Calculations on the (110) facet of K2MnH6 (#225) (5.7 Å film) with DFT (r2SCAN) yield an E_vac − E_VBM of 6.0 eV.

With PET-OMat-S (machine-learned potential), we obtain for a neutral Se vacancy (site 4 of 5) in Sn2BiSbSe5 (#8) (36-atom cell, from the pure elements) a formation energy of 1.6 eV.

With hybrid DFT (HSE06), we obtain for VIn3O6 (#146) (remark: doubtful: it includes the strain energy of another functional's geometry) a heat of formation of -1.9 eV atom⁻¹.

With DFT (r2SCAN), we obtain for BaPtGe (#198) a cell volume per atom of 26 A^3/atom. In experiments on it, the volume is 25.59 Å³/atom (diffraction).

Calculations on S substituting for O (next to 2 Fe) in Ba3ZrFe2O9 (P-3m1) (3.7% S) with DFT (r2SCAN) (remark: doubtful: the cells may differ in a second way, such as a distortion that only some of them made, so their differences needn't come from the stated change) yield an a-axis length of 5.784 Å, a cell parameter along the c axis of 7.082 Å, an average bond length at the dopant site (2 nearest neighbors) of 2.286 Å and an atomic volume change ΔΩ/Ω0 of 4.883 %.

With HISS, we obtain for Ba4CuAu2 (#12) a calculated band-gap energy of 0.0 eV.

Calculations on the (11-20) surface of Zn4SSe2Te (R3m) (4.0 Å film) with hybrid DFT (HSE06) yield a calculated smallest direct gap of 3.484 eV.

Calculations on a neutral Zr-on-Pt antisite defect in Zr3Ti2Pt3 (#193) (32-atom cell) with DFT (PBEsol) yield a mean density of states in a window of roughly ±0.4 eV centred on EF of 1.009 states/eV per atom.

Calculations on a B-on-Si substitution (site 1 of 2) in keatite (silica) (1 in 12) with HSEsol yield a calculated max. energy gap near EF of 5.363 eV, a calculated HOMO-LUMO gap of 1.859 eV, a total spin magnetic moment of the cell of 1 Bohr magnetons and a highest spin moment of any atom of 0.409 Bohr magnetons. Experimentally, undoped SiO2 (phase not stated) has a band gap of 9.0 eV (300 K).

With v2-sregTM, we obtain for CrTiZrN3 (#107) a mean density of states in a window of roughly ±0.4 eV centred on EF of 0.396 states/eV per atom, a spin polarization near the Fermi level of -9.03 % and a highest spin moment of any atom of 2.422 Bohr magnetons.

With HSEsol, we obtain for the (11-20) surface of La2SbSe (R-3m) (4.4 Å film) a WF of 2.8 eV.

With DFT (r2SCAN), we obtain for Fe4Co2SnSi (#115) a heat of formation of -0.1 eV atom⁻¹.

With r2SCAN+rVV10, we obtain for Ta7NbPb (#44) a cell volume per atom of 19 A^3/atom.

Calculations on a Sn-on-Ga substitution (next to 8 Ga and 4 Hf) in HfZrGa6 (#123) (1 in 24) with hybrid DFT (HSE06) (remark: doubtful) yield a substitutional energy of 1.1 eV.

With hybrid DFT (HSE06), we obtain for CdS (R3m) a calculated smallest direct gap of 2.150 eV. Experiment gives CdS (greenockite, P63mc) a band gap of 2.4 eV.

With hybrid DFT (HSE06), we obtain for stannite Cu2CdGeSe4 (I-42m) a calculated max. energy gap near EF of 0.850 eV and a calculated HOMO-LUMO gap of 0.850 eV. Experiment gives it a band gap of 1.2 eV (α, stannite type).